DFT results

compound	space group	system	functional	result	measured
half-Heusler yttrium platinum bismuth	-	-	DFT (PBE)	volume 25.6 Å³/atom	-
GaP	R-3m	at 12 GPa	HSE06@PBE	calculated band gap 1.28 eV	GaP (F-43m) at ambient pressure: band gap 2.26 eV (300 K)